1. Au₂HgGeTe₄ in I-42m, +1% [100] uniaxial strain: DFT (r2SCAN) (remark: without LO-TO splitting) highest zone-center phonon frequency 205 cm⁻¹
2. LiAgS in F-43m: MACE-MPA-0 (machine-learned potential) (remark: without LO-TO splitting) highest zone-center phonon frequency 223 cm⁻¹
3. Na₂GeBr₄ in Cmmm: DFT (r2SCAN) (remark: without LO-TO splitting) highest zone-center phonon frequency 199 cm⁻¹
4. AsPO₂F₆ in P-1: HSE06+D3(BJ) (remark: without LO-TO splitting) highest zone-center phonon frequency 1232 cm⁻¹
5. CoPS in Pmn2₁, -2% [100] uniaxial strain: DFT (r2SCAN) (remark: without LO-TO splitting) highest zone-center phonon frequency 472 cm⁻¹
6. BaSrLaRuO6 in R3, -1.5% uniaxial strain along [11-20]: MACE-MPA-0 (machine-learned potential) (remark: not the ground state; without LO-TO splitting) highest zone-center phonon frequency 695 cm⁻¹
7. Ti₂PtN in R-3m, constrained to the Ti₂RhN lattice: PET-OMat-S (machine-learned potential) (remark: without LO-TO splitting) highest zone-center phonon frequency 637 cm⁻¹
8. FeB₂ in P6/mmm: rVV10 (remark: without LO-TO splitting) highest zone-center phonon frequency 798 cm⁻¹
9. LaAlTe2 in Pm: DFT (LDA) (remark: without LO-TO splitting) highest zone-center phonon frequency 285 cm⁻¹
10. BeZn₅SSe₅ in Pm: DFT-PBEsol (remark: without LO-TO splitting) highest zone-center phonon frequency 479 cm⁻¹
11. In₂GaAsPSb in Cm, under +3.38% shear between [100] and [010]: PET-MAD-S 1.6 (machine-learned potential) (remark: without LO-TO splitting) highest zone-center phonon frequency 334 cm⁻¹
12. Mg4Au4Al3Ga in P-43m: MACE-MPA-0 (machine-learned potential) (remark: without LO-TO splitting) highest zone-center phonon frequency 262 cm⁻¹
13. Hg₃SSe₂ in P31m: PET-MAD-S 1.6 (machine-learned potential) (remark: without LO-TO splitting) highest zone-center phonon frequency 247 cm⁻¹
14. Ag₃Te₂ in P4mm: DFT-PBEsol (remark: without LO-TO splitting) highest zone-center phonon frequency 159 cm⁻¹
15. CoSi in Immm, under +3.38% shear between [010] and [001]: DFT (r2SCAN) (remark: without LO-TO splitting) highest zone-center phonon frequency 535 cm⁻¹ [expt.: unstrained CoSi (P213): highest zone-centre phonon = 420 cm⁻¹ (single crystal, infrared reflectivity)]
16. Al₄RhNi in I422: DFT-PBEsol (remark: without LO-TO splitting) highest zone-center phonon frequency 379 cm⁻¹
17. WRuCoNi in Pmmm, (001) in-plane biaxial strain of +3%: PET-OMat-S (machine-learned potential) (remark: without LO-TO splitting) highest zone-center phonon frequency 239 cm⁻¹
18. Y₂RuNiZn in Imm2: DFT (r2SCAN) (remark: without LO-TO splitting) highest zone-center phonon frequency 198 cm⁻¹
19. MgCu₄S₃Te₂ in R3m: DFT-PBEsol (remark: without LO-TO splitting) highest zone-center phonon frequency 341 cm⁻¹
20. PtIn₂ in Fm-3m: DFT-PBEsol (remark: without LO-TO splitting) highest zone-center phonon frequency 139 cm⁻¹
21. Sc₂RuPd in P4/mmm: hybrid DFT (HSE06) (remark: without LO-TO splitting) highest zone-center phonon frequency 332 cm⁻¹
22. Sn₃S₄Se₂ in C2/m: rVV10 (remark: without LO-TO splitting) highest zone-center phonon frequency 294 cm⁻¹
23. BaMgB₂O₅ in C2, (100) in-plane biaxial strain of -1%: SevenNet-0+D3(BJ) (machine-learned potential) (remark: without LO-TO splitting) highest zone-center phonon frequency 1326 cm⁻¹
24. KHCl₂ in I4/mcm: DFT-PBEsol (remark: without LO-TO splitting) highest zone-center phonon frequency 1013 cm⁻¹
25. NaCl-type GaTe, (001) in-plane biaxial strain of +0.75%: DFT (LDA) (remark: without LO-TO splitting) highest zone-center phonon frequency 102 cm⁻¹ [expt.: unstrained GaTe (monoclinic, C2/m): highest zone-centre phonon = 283.8 cm⁻¹ (angle-resolved polarized Raman)]
26. δ′-NbN in P63/mmc: CHGNet 0.3.0 (machine-learned potential) (remark: without LO-TO splitting) highest zone-center phonon frequency 410 cm⁻¹
27. trigonal GeSb₄Te₇: r2SCAN+rVV10 (remark: without LO-TO splitting) highest zone-center phonon frequency 175 cm⁻¹
28. PdNi₂InSb in P3m1, at a pressure of 2.5 GPa: DFT-PBEsol (remark: without LO-TO splitting) highest zone-center phonon frequency 283 cm⁻¹
29. Sr2GeSiN4 in I-4: DFT (r2SCAN) (remark: without LO-TO splitting) highest zone-center phonon frequency 861 cm⁻¹
30. Ti3Cu2 in I4/mmm, on the lattice of Zr3Cu2: PET-OMat-S (machine-learned potential) (remark: without LO-TO splitting) highest zone-center phonon frequency 175 cm⁻¹
31. MgZr₃N in Pmmm, -3.6% [100] uniaxial strain: DFT-PBEsol (remark: without LO-TO splitting) highest zone-center phonon frequency 614 cm⁻¹
32. beta-Si₃N₄, under +2.25% shear between [0001] and [1-100]: DFT-PBEsol (remark: without LO-TO splitting) highest zone-center phonon frequency 1040 cm⁻¹ [expt.: unstrained Si3N4 (beta, P63/m): highest zone-centre phonon = 1045 cm⁻¹ (ceramic, 300 K, micro-Raman)]